MnCo2Sn in Fm-3m, -1.5% biaxial strain in the (001) plane; GGA-PBEsol (remark: without LO-TO splitting); highest-frequency Γ mode without LO–TO splitting: 257 cm⁻¹
RbGaGeBr5Cl in P1; MACE-MPA-0 (machine-learned potential); V/N: 36.0 Å³/atom
Ti3Si4C7 in R3m; SevenNet-0 (machine-learned potential); elastic constant C44: 24.45 GPa; Hill-averaged Poisson ratio: 0.380; longitudinal wave velocity of the polycrystalline aggregate: 8.743 km/s; isotropic aggregate V_S: 3.851 km/s; Debye temperature (elastic): 573.0 K
PtCu5 in P2/m; r2SCAN+rVV10; V/N: 12.0 Å³/atom
lutetium digermanate in C2/m, lattice parameters set to Sc2Ge2O7 values; HSE06+BSE; refractive index n at 589 nm with electron-hole interaction: 1.900
WMoSSe3 in Pmn21; rVV10; m_h* (harmonic average over directions): 0.929 mₑ; Hill shear modulus: 33.25 GPa; E_Hill: 82.22 GPa; Hill-averaged Poisson ratio: 0.236
Pd5Ag3 in Cmmm, +1.6% uniaxial strain along [010]; GGA-PBEsol; electronic DOS in a window of about ±0.2 eV centered on the Fermi energy: 0.819 states/eV per atom; elastic strain energy: 1.035 meV per atom; σ (uniaxial, tension positive): 1.527 GPa
silicon monophosphide in P-3m1, biaxially strained by -1% in the (0001) plane; r2SCAN+D3(BJ) (remark: without LO-TO splitting); highest-frequency Γ mode without LO–TO splitting: 569 cm⁻¹; vs measured: unstrained SiP (Cmc21): highest zone-centre phonon 554 cm⁻¹ (polarised Raman)
Ba2CdGa2O6 in C2/m; PBEsol+D3(BJ); V/N: 15.4 Å³/atom
V4Fe3Co3Al2 in I4/mmm; r²SCAN (remark: doubtful); V/N: 11.8 Å³/atom
BaSrCa2O4 in Cmmm; TPSS; formation energy from the elements: -2.74 eV atom⁻¹
NiBiTe in Pmn21; HSE; formation energy from the elements: -0.22 eV atom⁻¹